ordered Ba$_{0.5}$Sr$_{0.5}$Hf$_{0.5}$Ti$_{0.5}$O$_3$ (space group Cm), -1% axial strain in the [001] direction by r2SCAN meta-GGA → conduction-band effective mass 0.70 m₀
BaBiO$_2$Cl (space group Cmcm) by PBE+D4 (remark: doubtful) → conduction-band effective mass 0.86 m₀
Sc$_4$InGaN$_6$ (space group Cm) by DFT (PBEsol) → conduction-band effective mass 0.42 m₀
ordered Cd$_{0.5}$Zn$_{0.5}$HF (space group Cmmm) by DFT (PBE) → conduction-band effective mass 0.34 m₀
scandium trichloride (ScCl$_3$) (space group R$\bar{3}$), ε$_{biax}$ = +3% in the (0001) plane by PBE+D3(BJ) (remark: doubtful) → conduction-band effective mass 5.61 m₀
CuMnO$_2$ (space group P$\bar{1}$), (100) biaxial strain, ε$_∥$ = +2.4%, ε$_⊥$ = 0 by vdW-DF-cx → conduction-band effective mass 0.92 m₀
KLaTi$_2$O$_6$ (space group P4/mmm), (001) biaxial strain, ε$_∥$ = -2.4%, ε$_⊥$ = 0 by DFT (PBE) (remark: doubtful) → conduction-band effective mass 0.60 m₀
ScInN2 (space group P-1) by DFT (PBE) → conduction-band effective mass 0.16 m₀
6H-ZnS (space group P63mc) by DFT (PBE) → conduction-band effective mass 0.17 m₀; vs experimental value: ZnS (F-43m): electron mass 0.2 m_e (infrared cyclotron resonance in pulsed fields)
ZrSiC$_2$ (space group P6$_3$mc), ε$_{biax}$ = -2% in the (0001) plane by revPBE → conduction-band effective mass 0.46 m₀
ordered MoSSe$_{0.5}$Te$_{0.5}$ (space group P3m1), ε$_{biax}$ = -2.4% in the (0001) plane by PBE+D3(BJ) → conduction-band effective mass 0.46 m₀
InGa3Se3S (space group P3m1), +0.5% uniaxial strain along [0001] by r²SCAN+rVV10 → conduction-band effective mass 0.15 m₀
ordered InTe$_{0.25}$Se$_{0.5}$S$_{0.25}$ (space group P3m1) by PBEsol+D3 (remark: doubtful: the gap is so narrow that the bands may be inverted) → conduction-band effective mass 0.05 m₀
MgZnTe2O8 (space group P2) by DFT (PBE) → conduction-band effective mass 0.26 m₀
AgCu2Br3 (space group Cmcm) by r2SCAN meta-GGA → conduction-band effective mass 0.32 m₀
potassium germanium triiodide (KGeI$_3$) (space group R3m), fixed TlGeI$_3$ cell by mBJ → conduction-band effective mass 0.35 m₀
Mo2Se3Te (space group P3m1), -0.8% biaxial strain in the (0001) plane by DFT-LDA → conduction-band effective mass 0.55 m₀
magnesium germanium nitride (MgGeN$_2$) (space group P3m1) by GLLB-SC → conduction-band effective mass 0.19 m₀
ordered Sn$_{0.25}$Si$_{0.25}$Ge$_{0.5}$O$_2$ (space group P2/m), applied [001]–[010] shear of +3.38% by PBEsol+D3(BJ) (remark: doubtful: the differences between the cells may be largely numerical noise or rounding) → conduction-band effective mass 0.24 m₀
ordered Sc$_{0.25}$In$_{0.5}$Al$_{0.25}$N (space group Cm) by DFT (PBE) → conduction-band effective mass 0.20 m₀
ordered KCl$_{0.5}$Br$_{0.5}$ (space group P4/mmm) by SCAN → conduction-band effective mass 0.41 m₀
magnesium thioaluminate (MgAl$_2$S$_4$) (space group Fd$\bar{3}$m) by DFT (PBEsol) → conduction-band effective mass 0.39 m₀
GeSi5N8 (space group I-4), +2% biaxial strain in the (110) plane by DFT (PBEsol) → conduction-band effective mass 0.71 m₀
ZrGe$_3$O$_8$ (space group C222), ε$_{biax}$ = -0.5% in the (001) plane by DFT (PBE) → conduction-band effective mass 0.39 m₀
ordered Zn$_{0.5}$Cd$_{0.5}$WO$_4$ (space group P2), -1.6% axial strain in the [100] direction by DFT (PBE) (remark: doubtful) → conduction-band effective mass 1.73 m₀
ordered Hf$_{0.5}$Zr$_{0.5}$GeO$_4$ (space group C2/m), fixed HfZrTi$_2$O$_8$ cell by vdW-DF2 (remark: doubtful) → conduction-band effective mass 0.89 m₀
Ba$_2$SrTi$_3$O$_9$ (space group Pm), ε$_{biax}$ = -0.8% in the (001) plane by DFT (PBE) → conduction-band effective mass 0.81 m₀
β-GaAlO$_3$, applied [001]–[010] shear of +6.75% by DFT-LDA → conduction-band effective mass 0.34 m₀
ordered BaHf$_{0.25}$Zr$_{0.75}$O$_3$ (space group Im$\bar{3}$m) by GLLB-SC → conduction-band effective mass 0.56 m₀
ordered Cd$_{0.5}$Zn$_{0.5}$TiO$_3$ (space group R3) by DFT (PBEsol) (remark: doubtful) → conduction-band effective mass 2.41 m₀
ordered Ge$_{0.75}$Si$_{0.25}$O$_2$ (space group C2/m) by r2SCAN meta-GGA → conduction-band effective mass 0.31 m₀
PbCaTi$_2$O$_6$ (space group Pmm2) by DFT (PBE) (remark: doubtful) → conduction-band effective mass 0.86 m₀